SnC (space group P63mc) was studied in HSE06@PBE, where its theoretical band gap Eg equals 1.6 eV.

Pb2SrHfO6 (space group Fm-3m, no. 225) was studied in r2SCAN (remark: doubtful: it includes the strain energy of another functional's geometry), where its ΔEf equals -1.8 eV atom⁻¹.

Ge2SbGaTe5 (space group P3m1, no. 156) (biaxially strained by -0.8% in the (0001) plane) was studied in LDA, where its density of states within about 0.2 eV of the Fermi energy equals 0.316 states/eV per atom.

In6P3As2Sb (space group P3m1, no. 156) was studied in GFN1-xTB (tight binding) (remark: without LO-TO splitting), where its highest optical phonon frequency at Γ equals 348 1/cm.

Within SevenNet-l3i5 (machine-learned potential), NdCd (space group Pm-3m) is found to have an atomic volume of 29 Å^3/atom.

Within PBE0@PBE, ferroelectric LiNbO3 (space group R3c) (-1% uniaxial strain along [11-20]) is found to have a theoretical lowest direct bandgap of 6.146 eV. Measurements on unstrained LiNbO3 (R3c) find a smallest direct gap of 4.12 eV (optical absorption).

vanadium difluoride (space group P42/mnm, no. 136) (biaxially strained by -0.5% in the (001) plane) was studied in PBEsol, where its total magnetic moment per atom equals 1.0 μ_B/atom.

27R-SiC (space group R3m) (+3% uniaxial strain along [0001]) was studied in MACE-MPA-0 (machine-learned potential), where its strain energy equals 14.89 meV per atom and its uniaxial stress σ (positive in tension) equals 14.73 GPa.